Calculated properties

formula  symmetry  case  theory  remark  result  experimental value
YGa4  P21/m  -  DFT-PBEsol  -  a-axis lattice constant 4.102 angstrom; unit-cell parameter b 4.152 angstrom; unit-cell edge length c 11.42 angstrom; ρ 6.380 g/cm^3; nearest-neighbor distance averaged over all atoms 2.534 angstrom; β angle of the conventional unit cell 100.2 deg  -
Ti₄CoNi₃Si₄  Pm, no. 6  under uniaxial strain of -3% in the [010] direction  DFT-r2SCAN  -  mean atomic volume 12.8 Å³ per atom  -
AuInS₂  Pna2₁, no. 33  -  PET-OMat-S (machine-learned potential)  without LO-TO splitting  highest optical phonon frequency at Γ 350 cm^-1  -
rock-salt TaC  Fm-3m  -1.6% biaxial strain in the (001) plane  DFT-r2SCAN  without LO-TO splitting  highest optical phonon frequency at Γ 590 cm^-1  -
Ga2AsBi  I-42d  -  PET-OMAD-S (machine-learned potential)  -  formation energy -0.10 eV atom⁻¹  -
ZrTi₄O₁₀  P3̄m1, no. 164  -  HISS  -  calculated lowest direct band-gap energy E_dir 4.893 eV  Ti0.8Zr0.2O2 (I41/amd): band gap = 3.29 eV (nanostructure, UV/vis spectroscopy)
Nb2Re2S5Te3  P3m1  -2% biaxial strain in the (0001) plane  BEEF-vdW  -  electronic density of states near the Fermi level (within about 0.4 eV) 0.725 states/eV per atom; strain energy per atom 5.949 meV per atom; average in-plane stress (tensile positive) -2.419 GPa  -
2H-WSe2  P63/mmc  +2.25% shear strain between [1-100] and [11-20]  r2SCAN+rVV10  -  absorption edge at α = 10 μm⁻¹ 1.795 eV; R(589 nm) 38.63 %; real refractive index (589 nm) 4.232; 589 nm extinction coefficient 0.457; real refractive index (193 nm) 1.825; 193 nm extinction coefficient 2.402  unstrained WSe2 (P63/mmc): refractive index = 4.5